Calculated properties

Crystal, Symmetry, Functional, Result, experiment
strontium tetraborate (SrB4O7), Pmn21, PBEsol, length of lattice vector a 10.710 Å; cell parameter along the b axis 4.422 Å; unit-cell edge length c 4.231 Å, "a = 10.706, b = 4.431, c = 4.237 Å (diffraction, on the paper's own axes)"
manganese tungstate (MnWO4), P2/c, revPBE, electronic dielectric constant 6.69, "electronic permittivity 6.25 (monoclinic wolframite-type, single crystal, along c, 10 K, polarized infrared reflectivity)"